formula  symmetry  system  experiment  theory  remark  result
Ga2SeS  R3m  sheet, 3 layers  -  PBEsol+D3(BJ)  doubtful  E_vac − E_CBM 3.89 eV
AlN(10-10) slab  -  10.8 Å film  AlN (P63mc): ionisation energy = 9.5 eV (air-exposed epitaxial film, unchanged after sputter and anneal, synchrotron ARUPS)  RPBE  -  ionisation energy 5.51 eV
NbSi4W(010) slab  P2_1/m  4.6 Å film  -  MACE-MPA-0 (machine-learned potential)  -  γ_surf 1.76 J/m^2
NiPdSi2(010) slab  Pmn2_1  5.3 Å film  -  AM05  doubtful  DOS within ~0.2 eV of EF 0.690 states/eV per atom
GeN4Si2  Pm  neutral Ge-site vacancy (site 2 of 2), 28-atom cell  -  DFT (PBEsol)  -  average outward displacement of the defect's nearest neighbors -0.002 Å; largest displacement of a host atom 0.162 Å
BiPd  P63/mmc  -  -  DFT (PBE)  -  DOS within ~0.4 eV of EF 0.506 states/eV per atom
GaInS3(010) slab  Cm  7.7 Å film  bulk GaInS3 (P61): band gap = 2.73 eV (imaging spectroscopic ellipsometry)  HSE06@PBE  -  calculated lowest direct band-gap energy E_dir 2.940 eV
ordered Si0.5Ge0.5  Pmma  neutral Si-site vacancy, under -1.2% of biaxial strain in the (100) plane ({110} on the underlying cubic axes), 32-atom cell, Si-rich  -  SevenNet-0 (machine-learned potential)  -  defect formation energy 1.58 eV
CdZn2O3  Cm  -  -  DFT (PBE)  -  formation energy per atom -1.27 eV/atom
WZ AlAs(10-10) slab  -  14.0 Å film  AlAs (F-43m): electron affinity = 3.5 eV (approximate value)  HSE06@PBE  -  E_vac − E_CBM 3.56 eV
Ruddlesden-Popper Sr2TiO4  I4/mmm  (001) surface, 18.8 Å film  -  WC  doubtful: it includes the strain energy of another functional's geometry  γ_surf 0.81 J/m^2
rock-salt InN  Fm-3m  -  -  DFT (r2SCAN)  -  polycrystalline shear modulus in the Voigt-Reuss-Hill approximation 110.0 GPa; aggregate Young's modulus Y (VRH) 275.7 GPa; single-crystal elastic constant C11 294.2 GPa; single-crystal elastic constant C12 132.3 GPa; single-crystal elastic constant C44 135.1 GPa; Poisson's ratio (Voigt–Reuss–Hill average) 0.253
InSbSeTe2  R3m  two-dimensional structure, 1 layer  -  PBEsol+D3(BJ)  doubtful  E_vac − E_CBM 4.44 eV
low quartz (O2Si)  -  substitutional N impurity at the O site, 5.56% N  -  DFT (PBEsol)  -  a 4.969 Å; cell length c 5.460 Å; average distance from the impurity site to the 2 nearest atoms 1.707 Å; relative change in mean atomic volume 0.712 %
rutile-type F2Zn(110) slab  -  6.8 Å film  bulk F2Zn (P42/mnm): band gap = 7.0 eV  PBEsol+D3  -  calculated E_gap 3.73 eV
CoGePtSi  P4mm  -  -  DFT (PBE)  doubtful  DOS within ~0.4 eV of EF 0.540 states/eV per atom